Simulation summary

| formula | space group | system | functional | remark | result | experiment |
|---|---|---|---|---|---|---|
| TaWSi2As2 | P4mm, no. 99 | - | HISS | - | density of states within about 0.2 eV of the Fermi level 0.158 states/eV per atom | - |
| copper aluminum telluride | Pm, no. 6 | - | DD-PBE0 | - | calculated smallest direct gap 1.534 eV | CuAlTe2 (I-42d): band gap 2.06 eV |
| Sr4BaZn | P4/mmm, no. 123 | - | MACE-MPA-0 (machine-learned potential) | - | volume 46.7 Å³/atom | - |
| Ru2IrNi2Al5 | P4mm, no. 99 | [100] axis strained uniaxially by -1.5% | PET-OMat-S (machine-learned potential) | - | energy relative to the unstrained cell 1.933 meV/atom; uniaxial stress, positive in tension -3.195 GPa | - |
| BaAgP | P-6m2, no. 187 | [0001] axis strained uniaxially by -1.5% | PBEsol | - | volume 24.9 Å³/atom | unstrained BaAgP (P63/mmc): volume 25.76 Å³/atom (diffraction) |
| RhSi2 | Fm-3m, no. 225 | - | SCAN | - | density of states within about 0.2 eV of the Fermi level 0.307 states/eV per atom; mean Fermi velocity 9.024 10⁵ m/s | - |
| NaCl-type indium monotelluride | - | strained +1.5% in shear between [001] and [110] | SevenNet-l3i5 (machine-learned potential) | without LO-TO splitting | highest zone-center phonon 88 cm-1 | - |
| Pb3Te4 | R-3m | - | HSE06 | doubtful: it includes the strain energy of another functional's geometry | formation energy -0.24 eV/atom | - |
| BaCd5 | P6/mmm, no. 191 | - | r²SCAN+SOC | doubtful | density of states within about 0.2 eV of the Fermi level 0.412 states/eV per atom | - |
| niobium sesquioxide | C2/c, no. 15 | - | PBEsol | - | formation energy -2.41 eV/atom | - |
| GeSbSe3 | R-3, no. 148 | [1-100] axis strained uniaxially by -0.5% | r²SCAN+D3(BJ) | - | lowest optical phonon at the zone centre (negative if imaginary) 32.48 cm⁻¹ | - |
| ordered GaAs0.75P0.25 | P-43m, no. 215 | - | PET-OMAD-S (machine-learned potential) | - | volume 22.0 Å³/atom | - |